trirutile lithium hexafluorotitanate | SevenNet-l3i5 (machine-learned potential) | volume 11.2 A^3/atom [experimental value: volume = 10.64 Å³/atom (diffraction)]
Ba$_5$Ta$_2$Nb$_2$O$_{15}$ in P-3m1, no. 164 | r2SCAN meta-GGA | volume 14.4 A^3/atom
ZnO in P42/mnm | r2SCAN meta-GGA | volume 12.3 A^3/atom [experimental value: ZnO (P63mc): volume = 11.90 Å³/atom (293 K, diffraction)]
ordered ZnS$_{0.5}$Se$_{0.5}$ in R3m, no. 160 | PET-OMAD-S (machine-learned potential) | volume 20.8 A^3/atom
YIn2AlO6 in R3 | SevenNet-0 (machine-learned potential) | volume 12.5 A^3/atom
ordered Si$_{0.125}$Ge$_{0.875}$ in P-43m, no. 215 | DFT (PBEsol) | volume 22.4 A^3/atom
Ba$_2$Si (dibarium silicide) in Fm-3m, no. 225 | PET-OMat-S (machine-learned potential) | volume 43.3 A^3/atom
zinc-blende Si$_{0.5}$Ge$_{0.5}$ | PET-MAD-S 1.6 (machine-learned potential) | volume 21.4 A^3/atom